Ta4Sn4C5Ge3 (P3m1) by optB88-vdW (remark: doubtful: it includes the strain energy of another functional's geometry) → formation energy 0.38 eV/atom
zinc-blende copper(I) bromide, starting from the I-4m2 structure by LDA → volume 20.8 Å3/atom [experimental value: volume 23.03 Å³/atom (diffraction)]
Pb3SnSe4 (Pm-3m) by GGA-PBEsol → lowest q = 0 optical phonon frequency ν_opt (minus sign if imaginary) -34.74 cm^-1
molybdenum mononitride (MoN) (P6_3/mmc) by GGA-PBEsol → formation energy -0.64 eV/atom [experimental value: MoN (phase not stated): formation enthalpy -70 kJ/mol, or -0.363 eV/atom]
ordered TiSi0.5Ge0.5 (C2/m), +5.4% shear deformation between [001] and [010] by GGA-PBEsol → calculated bandgap energy 0.00 eV
VO2, sheet by GGA-PBEsol (remark: doubtful) → total magnetic moment per atom 0.33 μ_B/atom
TiSnBa2O6 (P4/mmm), +1% strain along the [100] axis, no transverse cell relaxation by rigid-ion Morse (force field) → energy relative to the unstrained structure 0.997 meV atom⁻¹, σ (uniaxial, tension positive) 2.340 GPa
ordered Mg0.5Cd0.5S (R3m), ε_biax = +2% in the (0001) plane, all other strains zero by GGA-PBEsol → average nearest-neighbor distance 2.495 Å, d_min(Mg–first shell) 2.467 Å, longest Mg–X distance (X = first-shell neighbor) 2.500 Å
ReTa (Cmmm), +1% uniaxial strain parallel to [010] by LDA → calculated bandgap energy 0.00 eV
Ag2KCl3 (Immm) by LDA → volume 21.8 Å3/atom
Co10YSm (Pmmm) by GGA-PBE → volume 13.9 Å3/atom
Co6WAl (P-6m2) by PET-OMat-S (machine-learned potential) (remark: without LO-TO splitting) → highest-frequency Γ mode without LO–TO splitting 348 cm^-1
Mg4As2O9 (P-3c1), -3.6% isotropic strain within the (0001) plane by PET-OMAD-S (machine-learned potential) → energy relative to the unstrained structure 31.31 meV atom⁻¹, mean biaxial stress (tension positive) -14.58 GPa
ordered Sn0.25Ge0.375Si0.375 (Pm), -1.2% isotropic strain within the (001) plane by r²SCAN → calculated bandgap energy 0.00 eV
PdO2 (P42/mnm) by PW91 → volume 11.1 Å3/atom
fluorite-type lanthanum dihydride, starting from the I4/mmm structure by PET-OMat-S (machine-learned potential) → relative energy (fluorite-type polymorph taken as zero) 0.26 meV atom⁻¹
MgNi2O3 (P-3m1), -3% biaxial strain in the (0001) plane, other dimensions held by GGA-PBEsol (remark: without LO-TO splitting) → highest-frequency Γ mode without LO–TO splitting 645 cm^-1
InTiScC (P-6m2) by GGA-PBE → density of electronic states g(E) within roughly 0.2 eV on either side of the Fermi level 0.608 states/eV per atom
Pb2HfSnO6 (P4mm) by MACE-MPA-0 (machine-learned potential) → lowest q = 0 optical phonon frequency ν_opt (minus sign if imaginary) -61.15 cm^-1
ordered GaP0.25As0.75 (Amm2), +3.6% strain along the [100] axis, no transverse cell relaxation by PBE+D3 → calculated bandgap energy 0.25 eV [experimental value: GaP0.25As0.75 (alloy, F-43m): band gap 1.72 eV (film, photoluminescence)]
rhombohedral lithium niobate (R3c), -0.5% uniaxial strain parallel to [1-100] by GGA-PBE → directionally averaged hole effective mass (harmonic mean) 1.931 m_0, energy relative to the unstrained structure 0.181 meV atom⁻¹, σ (uniaxial, tension positive) -0.773 GPa
AlInScN3 (Cm), ordered, space group Cm, 29% unlike pairs by GGA-PBEsol (remark: doubtful: it includes the strain energy of another functional's geometry) → formation energy -1.08 eV/atom
Cd2SeTe (R3m), +2% biaxial strain in the (0001) plane by r²SCAN+rVV10 → lowest q = 0 optical phonon frequency ν_opt (minus sign if imaginary) 29.82 cm^-1
V2ZnNa2O7 (P-42_1m) by PBE+U → volume 15.3 Å3/atom
beta-zirconium nitride iodide, -1% isotropic strain within the (0001) plane by PBE+D3(BJ) → directionally averaged hole effective mass (harmonic mean) 0.567 m_0, energy relative to the unstrained structure 2.936 meV atom⁻¹, mean biaxial stress (tension positive) -2.281 GPa
C14 Laves phase ThMn2 (P63/mmc), +1.5% shear strain between [0001] and [1-100] by MACE-MPA-0 (machine-learned potential) → energy relative to the unstrained structure 0.220 meV atom⁻¹, τ 0.270 GPa
trigonal tellurium, ε_biax = +2% in the (0001) plane, all other strains zero by PBE+D3(BJ) (remark: without LO-TO splitting) → highest-frequency Γ mode without LO–TO splitting 126 cm^-1 [experimental value: unstrained Te (trigonal, P3121): highest zone-centre phonon 140 cm⁻¹ (300 K, Raman scattering)]
trigonal kalsilite (AlKSiO4) by MACE-MPA-0 (machine-learned potential) → formation energy -2.95 eV/atom [experimental value: AlKSiO4 (kaliophilite): formation enthalpy -2124.7 kJ/mol (298.15 K)]
hafnium oxide (HfO2), atomically thin sheet, in-plane strain: -1.2%, biaxial by GGA-PBE → lowest q = 0 optical phonon frequency ν_opt (minus sign if imaginary) 292.4 cm^-1
GeSi15 (Amm2), -2.4% biaxial strain in the (010) plane by GGA-PBEsol → energy relative to the unstrained structure 14.97 meV atom⁻¹, mean biaxial stress (tension positive) -4.772 GPa
Fe3Mg3As4 (P-43m) by GGA-PBE (remark: not the ground state) → spin polarisation in the vicinity of the Fermi level -44.69 %, max. atomic spin moment m_s 1.603 μB
PdPt3Ge4 (Pm) by PET-OMAD-S (machine-learned potential) → VRH shear modulus G 52.55 GPa, polycrystalline Young's modulus (Hill) 141.4 GPa, Hill-averaged Poisson ratio 0.345, polycrystalline longitudinal sound velocity 4.188 km s⁻¹, transverse elastic wave velocity in the polycrystal 2.035 km s⁻¹, Debye temperature from elastic constants 269.8 K